Simulation summary

Within HSEsol, Cs2NaInBr6 (Fm-3m) is found to have an average volume per atom of 34 Å3/atom.
BiCoMn2O6 (P2/c) was studied in r2SCAN+U+rVV10, where its average volume per atom equals 11 Å3/atom.
Pt3CuSnGe3 (Pm) was studied in r2SCAN+rVV10, where its average volume per atom equals 17 Å3/atom.
Within r²SCAN, Th2Mn3Ni7 (P-62m) is found to have an average volume per atom of 15 Å3/atom.
Within r²SCAN, Ta3V (R-3m) is found to have an average volume per atom of 17 Å3/atom.
Within r2SCAN+rVV10, CoSiTe4 (P2/c) is found to have an average volume per atom of 24 Å3/atom.
Within r²SCAN, IrSiO4 (P1) is found to have an average volume per atom of 12 Å3/atom.
Within r2SCAN+U+rVV10, LaFeSnO5 (P4/nmm) is found to have an average volume per atom of 15 Å3/atom.
SbSiSe4 (P-1) was studied in r2SCAN+rVV10, where its average volume per atom equals 30 Å3/atom.
Within r²SCAN, Ti2GeO2 (P1) is found to have an average volume per atom of 12 Å3/atom.
Within r²SCAN, Y4Fe3CoB4 (Pmm2) is found to have an average volume per atom of 15 Å3/atom.
MgNiGe3As4 (P1) was studied in r2SCAN+rVV10, where its average volume per atom equals 20 Å3/atom.
BiPaHfO6 (C2/m) was studied in r²SCAN, where its average volume per atom equals 13 Å3/atom.
Within r²SCAN, BaMg2Te3 (Cmcm) is found to have an average volume per atom of 32 Å3/atom.
Within r2SCAN+rVV10, PtSc2S4 (Cmmm) is found to have an average volume per atom of 19 Å3/atom.
InGe3N3 (Pm) was studied in r²SCAN, where its average volume per atom equals 15 Å3/atom.
Within r²SCAN, LaF (P321) is found to have an average volume per atom of 22 Å3/atom.
Li2Zn4Co2Mn3TiO16 (P21) was studied in r2SCAN+U, where its average volume per atom equals 10 Å3/atom.
Within r²SCAN, MgCoSnS3 (Pnma) is found to have an average volume per atom of 22 Å3/atom.
Zr2TiO6 (P21/c) was studied in r2SCAN+rVV10, where its average volume per atom equals 11 Å3/atom.
Within r2SCAN+U, BiNiO3 (R3) is found to have an average volume per atom of 12 Å3/atom.
Hf3P4 (Amm2) was studied in r2SCAN+rVV10, where its average volume per atom equals 17 Å3/atom.
Within r²SCAN, Hf2W7Bi (P4/mmm) is found to have an average volume per atom of 18 Å3/atom.
As measured, Li2GeO3 (Cmc21) has a volume of 10.66 Å³/atom (diffraction). Li2GeO3 (Cmc21) was studied in r2SCANh, where its average volume per atom equals 10 Å3/atom.
Sr2La2Fe8Ge3Si5 (P4mm) was studied in r²SCAN, where its average volume per atom equals 18 Å3/atom.
ZrRuO4 (I41md) was studied in r2SCANh, where its average volume per atom equals 12 Å3/atom.
Within r²SCAN, Y4B (P2/m) is found to have an average volume per atom of 28 Å3/atom.
Pb3Cu3(PO4)4 (C2/c) was studied in r2SCAN+rVV10, where its average volume per atom equals 13 Å3/atom.
Within r²SCAN, BeAlAsTe (R3m) is found to have an average volume per atom of 23 Å3/atom.
Within r²SCAN, Al2RuO6 (P42/mnm) is found to have an average volume per atom of 9 Å3/atom.
CuAl2SiTe6 (R-3m) was studied in r2SCAN+rVV10, where its average volume per atom equals 26 Å3/atom.
Within r²SCAN, Ca5CAs2 (P-62m) is found to have an average volume per atom of 28 Å3/atom.